Formula	Space group	Case	Method	Remark	Result	observed
cubic AgNi	Pm-3m, No. 221	-	EAM (force field)	-	energy relative to the P4/mmm structure 25.08 meV/atom	-
RhCuAl6	P-6m2	at 2.5 GPa	RPBE	-	density of states within about 0.2 eV of the Fermi level 0.355 states/eV per atom	-
trigonal MoSnSTe3	P3m1, No. 156	-	rev-vdW-DF2	-	density of states within about 0.2 eV of the Fermi level 0.386 states/eV per atom	-
orthorhombic Zn3MgO4	Amm2, No. 38	uniaxial ε_[010] = -3.6%, ε⊥ = 0	rigid-ion Morse (force field)	-	energy relative to the unstrained cell 10.63 meV/atom; uniaxial stress, positive in tension -8.230 GPa	-
SnSeTe	-	two-dimensional structure, lattice parameters set to MoSeTe values	GGA-PBEsol	without LO-TO splitting	highest zone-center phonon frequency 157 cm-1	-
cubic Zn2Ta	Fd-3m, No. 227	-	WC	-	density of states within about 0.2 eV of the Fermi level 0.379 states/eV per atom	-
SrZrC2I2	Cm	-	PBE+D3(BJ)	-	formation energy -0.80 eV/atom	-
rhombohedral Al2CuCo	R3m, No. 160	-	MACE-MPA-0 (machine-learned potential)	-	elastic constant C44 46.13 GPa; Poisson's ratio (Hill average) 0.336; longitudinal speed of sound in a polycrystal 5.792 km/s; transverse speed of sound in a polycrystal 2.876 km/s; elastic Debye temperature 405.4 K	-
ZnO	-	-	BLYP+D3(BJ)	-	volume 12.1 Å³/atom	volume 11.80 Å³/atom (diffraction)
L12 GaFe3	-	-	PET-OMat-S (machine-learned potential)	-	volume 12.2 Å³/atom	volume 12.45 Å³/atom (diffraction)
BN	P-6m2	+3% biaxial strain in the (0001) plane	r2SCAN+rVV10	-	mean electron effective mass 0.79 m_e	-
trigonal TaTiN2	P3m1, No. 156	lattice parameters set to TiWN2 values	GGA-PBEsol	-	density of states within about 0.2 eV of the Fermi level 0.666 states/eV per atom; mean Fermi velocity 3.036 10⁵ m/s	-
Ca3In	Fm-3m	-	GGA-PBEsol	-	density of states within about 0.2 eV of the Fermi level 0.701 states/eV per atom; mean Fermi velocity 3.991 10⁵ m/s	-
tetragonal Sn3CuO4	P4mm, No. 99	+0.8% equibiaxial strain in (001)	r2SCAN+D3(BJ)	-	strain normal to the (001) plane -0.774 %	-
orthorhombic Ge3Si5	Cmm2, No. 35	-	r²SCAN	-	volume 21.0 Å³/atom	-
monoclinic AlGa2In2P5	Cm, No. 8	-1% equibiaxial strain in (010)	GGA-PBEsol	-	hole mass (harmonic mean over directions) 0.222 m_e; energy relative to the unstrained cell 2.294 meV/atom; mean in-plane stress, positive in tension -1.607 GPa	-
trigonal SnO2	P3221, No. 154	-	GGA-PBEsol	-	static dielectric constant 8.5	SnO2 (cassiterite, P42/mnm): static permittivity 14 (natural mineral, dielectric-liquid separation method)
rhombohedral KSbS2	R-3m, No. 166	-	PET-MAD-S 1.6+D3(BJ) (machine-learned potential)	-	lowest optical phonon at the zone centre (negative if imaginary) 22.79 cm⁻¹	-
cubic RuSi	F-43m, No. 216	-	r²SCAN	-	density 5.810 g/cm³; mean distance to the nearest neighbour 2.289 Å; lattice constant a 5.285 Å; shortest distance from Ru to another atom 2.289 Å	RuSi (cubic): density 8.246 g/cm³
orthorhombic TaTi	Cmmm, No. 65	biaxially strained by +3% in the (001) plane, cell otherwise fixed	rSCAN	-	density of states within about 0.2 eV of the Fermi level 1.840 states/eV per atom; mean Fermi velocity 3.376 10⁵ m/s; energy relative to the unstrained cell 33.03 meV/atom; mean in-plane stress, positive in tension 9.414 GPa	-
wurtzite CdTe	P63mc, No. 186	-	GGA-PBEsol	-	volume 33.9 Å³/atom	CdTe (F-43m): volume 34.01 Å³/atom (diffraction)
monoclinic CoMn5O8	C2/m, No. 12	-	r²SCAN	-	largest spin moment on one atom 4.460 μB	-
trigonal ZnMgO2	P3m1, No. 156	+3% equibiaxial strain in (0001)	GGA-PBE	-	strain normal to the (0001) plane -3.640 %	-
trigonal BiCd2AsTe6	P31m, No. 157	-	MACE-MPA-0 (machine-learned potential)	-	volume 32.8 Å³/atom	-